Calculated properties

Compound & Symmetry & Case & Theory & Result & measured \\
\hline
Li2O & Fm-3m & +2.4% biaxial strain in the (110) plane & PET-MAD-S 1.6 (machine-learned potential) & min. optical phonon freq. at Γ (imag. as negative) 399.4 cm^-1 & - \\
ZnTe (zinc telluride) & - & +1% biaxial strain parallel to (001) & PET-OMat-S (machine-learned potential) & average volume per atom 29.8 Å³/atom & unstrained ZnTe (F-43m): volume = 28.22 Å³/atom (diffraction) \\